Simulation summary

PET-OMat-S (machine-learned potential) predicts that PdCo₂MnNi₄ in P-4m2 has a Hill shear modulus of 80.62 GPa, an E_VRH of 206.3 GPa, an elastic stiffness coefficient c11 of 222.6 GPa, an elastic stiffness coefficient c12 of 134.1 GPa, an elastic stiffness coefficient c13 of 122.8 GPa and an elastic stiffness coefficient c33 of 202.7 GPa.
r²SCAN+D3(BJ) predicts that wurtzite InN in P63mc (remark: doubtful: the gap is so narrow that the bands may be crossed or inverted) has a calculated Eg of 0.10 eV. In the lab, it shows a band gap of 0.7 eV (approximate).
DFT (PBEsol) predicts that Pd3Al7 in Im-3m has a formation energy of -0.57 eV/atom.
PET-OMat-S (machine-learned potential) predicts that PtSn₄ in Ccce ((001) biaxial strain, ε = +1.5%) has an elastic strain energy of 2.973 meV atom⁻¹ and a mean in-plane normal stress in the tension-positive convention of 1.257 GPa.
GFN1-xTB (tight binding) gives ordered Ge₀.₅Si₂.₅N₄ in Pm (-3% [010] uniaxial strain) an electron effective mass of 0.87 m0.
rev-vdW-DF2 gives Ge3C5 in Cm a formation energy of 0.96 eV/atom.
MACE-MPA-0 (machine-learned potential) predicts that Mn2OS in P-6m2 (at 10 GPa) has an atomic volume of 13.8 Å³/atom.
DFT (PBEsol) predicts that Ti₂RuCu in P4/mmm has a crystal density of 7.690 g/cm³, an avg. NN distance rNN of 2.631 Å, an a-axis length of 3.055 Å, a c-axis lattice parameter of 6.025 Å and a mean distance between the ruthenium site and the 8 closest atoms of 2.630 Å.
PW91 predicts that cubic lanthanum aluminate in Pm-3m ((001) biaxial strain, ε = +2.4%) (remark: doubtful) has a harmonic mean of the directional hole effective masses of 0.922 m0.
DFT (PBEsol) gives YAgSTe in Pmm2 an atomic volume of 24.4 Å³/atom.
r²SCANh predicts that SnSSe in P3m1 has a calculated Eg^dir of 1.550 eV.
DFT (PBE) predicts that B2 NiAl in Pm-3m (+1% uniaxial strain along [111]) has an atomic volume of 12.2 Å³/atom. When unstrained NiAl (Pm-3m) is measured, the volume is 11.96 Å³/atom (diffraction).
HSEsol gives Cs₃Ti₂CrF₁₂ in Amm2 a calculated Eg of 0.00 eV.
TASK gives ordered Ga₀.₅Al₀.₅P₀.₇₅As₀.₂₅ in Cm (+1% [001] uniaxial strain) a calculated Eg of 2.15 eV.
DFT-LDA gives Sc₂YAlO₆ in R3 a calculated Eg of 4.50 eV.
DFT (PBEsol) predicts that α-alane (aluminum hydride) (+2% [0001] uniaxial strain) has an atomic volume of 8.0 Å³/atom. When unstrained AlH3 (Pnnm) is measured, the volume is 9.52 Å³/atom (293 K, diffraction).
DFT (PBEsol) gives Au5Pd3Sn8 in P-3m1 (+1.5% biaxial strain in the (0001) plane) a calculated Eg of 0.00 eV.
HSE06 hybrid DFT predicts that WMoO6 in Amm2 (+3.38% shear strain between [010] and [001]) has a calculated Eg^dir of 2.642 eV.
HSE06@PBE gives zinc-blende AlAs in F-43m (-1% biaxial strain in the (001) plane) a calculated Eg^dir of 2.852 eV. In the lab, unstrained AlAs (zinc blende, F-43m) shows a smallest direct gap of 2.9 eV (photoresponse of surface barrier contact).
r2SCAN meta-GGA gives ordered LiTa₀.₅Nb₀.₅O₃ in R-3 ((0001) biaxial strain, ε = +4.5%) (remark: doubtful) a harmonic mean of the directional hole effective masses of 2.063 m0.
r2SCAN meta-GGA gives KNaAl2Te4 in I422 a Hill shear modulus of 13.08 GPa, an E_VRH of 32.85 GPa, an elastic stiffness coefficient c11 of 31.38 GPa, an elastic stiffness coefficient c12 of 18.43 GPa and an elastic stiffness coefficient c13 of 9.23 GPa.
PET-MAD-S 1.6 (machine-learned potential) predicts that potassium tetrafluoroargentate(II) (K₂AgF₄) in I4/mmm ((110) biaxial strain, ε = -1.5%) has an atomic volume of 17.3 Å³/atom. When unstrained K2AgF4 (Cmce) is measured, the volume is 17.95 Å³/atom (200 K, diffraction).
DFT (PBE) predicts that ordered Zr₀.₅Ti₀.₅O₂ in I-4m2 ((001) biaxial strain, ε = -3%) has an atomic volume of 12.9 Å³/atom.
MS2 gives rock-salt lead selenide in Fm-3m (remark: without LO-TO splitting) a highest Γ-point phonon frequency of 46 cm^-1. In experiments on it, the zone-centre TO phonon is 44 cm⁻¹ (300 K).